isotropic Eliashberg theory in PBEsol run on Li2MgZn (space group F-43m) finished: isotropic Eliashberg T_c = 0.4 K
isotropic Eliashberg theory in PBEsol run on C14 YMg2 (space group P63/mmc, No. 194) finished: isotropic Eliashberg T_c = 0.6 K
isotropic Eliashberg theory in PBEsol run on Rb3Nb2O6 (space group I4/mmm, No. 139) finished: isotropic Eliashberg T_c = 0.0 K
isotropic Eliashberg theory in PBEsol run on ZrTiN (space group Cmmm) finished: isotropic Eliashberg T_c = 0.6 K
isotropic Eliashberg theory in PBEsol run on Nb2Se (space group P4/nmm, No. 129) finished: isotropic Eliashberg T_c = 3.2 K
isotropic Eliashberg theory in r2SCAN run on HgIn (space group R-3m) finished: isotropic Eliashberg T_c = 4.2 K [expt.: superconducting temperature 3.81 K (by an induced-current method)]
isotropic Eliashberg theory in PBEsol run on NbP (space group P63/mmc) finished: isotropic Eliashberg T_c = 0.0 K
isotropic Eliashberg theory in PBEsol run on ScAgHg2 (space group Fm-3m, No. 225) finished: isotropic Eliashberg T_c = 0.5 K
isotropic Eliashberg theory in r2SCAN run on CuTlGa3 (space group P4/nmm, No. 129) finished: isotropic Eliashberg T_c = 4.5 K
isotropic Eliashberg theory in r2SCAN run on La3PbC (space group Pm-3m, No. 221) finished: isotropic Eliashberg T_c = 3.9 K
isotropic Eliashberg theory in PBEsol run on Ti2Nb2CuGe (space group F222, No. 22) finished: isotropic Eliashberg T_c = 2.3 K
isotropic Eliashberg theory in PBEsol run on Th2PoTe (space group P4/mmm, No. 123) finished: isotropic Eliashberg T_c = 0.0 K
isotropic Eliashberg theory in PBEsol run on SrPd2Ge2 (space group I4/mmm, No. 139) finished: isotropic Eliashberg T_c = 2.6 K [expt.: superconducting temperature 3.04 K (ThCr2Si2 type)]
isotropic Eliashberg theory in r2SCAN run on LiMgPdSi (space group F-43m, No. 216) finished: isotropic Eliashberg T_c = 0.5 K
isotropic Eliashberg theory in PBEsol run on Ag4AlO2 (space group R-3m, No. 166) finished: isotropic Eliashberg T_c = 0.0 K
isotropic Eliashberg theory in PBEsol run on Ba2Au2GeSi (space group P-6m2) finished: isotropic Eliashberg T_c = 4.7 K